Calculated properties

With r2SCAN+D3(BJ), we obtain for C18H4Cl4N4S4 (No. 2) a formation energy per atom of 0.03 eV atom⁻¹. With DD-RSH-CAM, we obtain for Ga2Al2NP3 (Cm) (-1% biaxial strain in the (100) plane) a calculated lowest direct band-gap energy E_dir of 1.172 eV. Calculations on Sr2CoN2O8 (C2/m) (at 8 GPa) with PET-OMat-S (machine-learned potential) yield a V/N of 12.1 Å³ per atom. With r2SCAN, we obtain for Ta3Fe (No. 223) a density of states within about 0.2 eV of the Fermi energy of 0.688 states/eV per atom, a G_VRH of 95.91 GPa, an E_Hill of 252.4 GPa, a second-order elastic constant C11 of 446.7 GPa, a second-order elastic constant C12 of 119.5 GPa and a second-order elastic constant C44 of 66.06 GPa. With r2SCAN+SOC, we obtain for Ba5AuZn4 (P4/mmm) a formation energy per atom of -0.27 eV atom⁻¹. Calculations on GaIn3P2Sb2 (No. 38) with r2SCAN yield a ρ of 5.202 g/cm^3, an average nearest-neighbor distance ⟨dNN⟩ of 2.574 Å, an a of 4.337 Å, a b-axis lattice constant of 8.614 Å, a unit-cell parameter c of 12.30 Å and a mean bond length between the In site and its 4 nearest neighbours of 2.687 Å. Calculations on PtNiAl2 (No. 221) with PET-OMat-S (machine-learned potential) yield a formation energy per atom of -0.80 eV atom⁻¹. With PBEsol, we obtain for Mg3Hg2Se2Te3 (Imm2) a mh* (harmonic average over directions) of 0.268 m0, a G_VRH of 12.57 GPa, an E_Hill of 34.27 GPa, a νH of 0.363 and a longitudinal sound velocity vl (polycrystalline) of 3.297 km/s. Calculations on VAu5As (No. 123) with PBEsol (remark: not the ground state) yield a formation energy per atom of 0.13 eV atom⁻¹. With r2SCAN, we obtain for LiIrS2 (P-3m1) a second-order elastic constant C13 of 39.35 GPa, a second-order elastic constant C33 of 91.50 GPa, a second-order elastic constant C44 of 31.57 GPa, a νH of 0.260, a longitudinal sound velocity vl (polycrystalline) of 4.564 km/s and a polycrystalline shear wave velocity of 2.598 km/s. With PBEsol, we obtain for KCaTa2O6 (Fm-3m) a formation energy per atom of -2.86 eV atom⁻¹. With PBEsol, we obtain for CoAu3 (No. 139) (remark: not the ground state) a magnetic moment of 0.45 Bohr magnetons per atom. With r2SCAN, we obtain for Mo4Zr (No. 87) a ρ of 9.437 g/cm^3, an average nearest-neighbor distance ⟨dNN⟩ of 2.754 Å, an a of 7.229 Å, a unit-cell parameter c of 3.199 Å and a mean bond length between the Mo site and its 14 nearest neighbours of 2.971 Å. Calculations on C2H4S2 (No. 33) (at 3 GPa) with HSE06+D3 yield a calculated energy gap of 2.79 eV. With r2SCAN+rVV10, we obtain for Ag9Al5Zn (R3) a density of states within about 0.4 eV of the Fermi energy of 0.288 states/eV per atom. With HSE06, we obtain for AuIn2BiSe2 (I-4m2) a density of states within about 0.2 eV of the Fermi energy of 0.045 states/eV per atom. With r2SCAN, we obtain for URe2 (No. 227) a density of states within about 0.2 eV of the Fermi energy of 2.004 states/eV per atom, a spin polarization near EF of 26.08 % and a maximum site-projected spin moment of 1.501 Bohr magnetons. With HSE06, we obtain for Nb7Mo (I4/mmm) a calculated energy gap of 0.00 eV. Experimentally, unstrained TiPt8 (I4/mmm) has a volume of 14.96 Å³/atom (diffraction). Calculations on TiPt8 (No. 139) (-0.5% uniaxial strain along [001]) with EAM (force field) yield a V/N of 15.2 Å³ per atom. With HSE06, we obtain for CaVNO2 (No. 140) (remark: doubtful) a calculated lowest direct band-gap energy E_dir of 0.602 eV. When unstrained SnTe (Fm-3m) is measured, the volume is 31.45 Å³/atom (diffraction). Calculations on rock-salt tin telluride (-1.6% uniaxial strain along [001]) with PET-MAD-S 1.6 (machine-learned potential) yield a V/N of 32.1 Å³ per atom. With PET-OMat-S (machine-learned potential), we obtain for MnIn2SnO6 (No. 146) a V/N of 12.9 Å³ per atom. With SevenNet-l3i5 (machine-learned potential), we obtain for HfFeZn4 (F-43m) a V/N of 14.5 Å³ per atom. Calculations on Ta4V5 (No. 139) with WC (remark: doubtful: it includes the strain energy of another functional's geometry) yield a formation energy per atom of 0.04 eV atom⁻¹. Calculations on C2H6N4Se2 (No. 14) (+0.5% biaxial strain in the (001) plane) with r2SCAN yield a calculated lowest direct band-gap energy E_dir of 1.501 eV. Calculations on Y2Sc2BiSe3 (No. 65) with SCAN yield a density of states within about 0.2 eV of the Fermi energy of 0.471 states/eV per atom. With GFN1-xTB (tight binding), we obtain for Ge3PbC4 (No. 6) a lowest q = 0 optical phonon frequency ν_opt (minus sign if imaginary) of 37.87 1/cm. Calculations on Aurivillius-phase barium bismuth niobate with r2SCAN+D3(BJ) yield a V/N of 13.5 Å³ per atom. Calculations on nitrogen (No. 194) (+2% biaxial strain in the (0001) plane) with PET-OMat-S+D3(BJ) (machine-learned potential) yield an E_strained − E_unstrained of 0.131 meV per atom and an average of the two in-plane principal stresses (tension taken as positive) of 0.046 GPa. Calculations on LiAg2TaSe4 (I-4) (-1.5% uniaxial strain along [100]) with SG4 yield a V/N of 25.1 Å³ per atom. With PBEsol, we obtain for Pd8Ge (No. 139) a density of states within about 0.2 eV of the Fermi energy of 1.124 states/eV per atom, a G_VRH of 42.94 GPa, an E_Hill of 120.2 GPa, a second-order elastic constant C11 of 297.0 GPa, a second-order elastic constant C12 of 125.4 GPa and a second-order elastic constant C13 of 181.0 GPa. Calculations on Hf5Te4 (No. 87) (+3% shear strain between [001] and [100]) with r2SCAN yield a density of states within about 0.2 eV of the Fermi energy of 0.533 states/eV per atom, an E_strained − E_unstrained of 3.745 meV per atom and a shear stress τ of 1.647 GPa.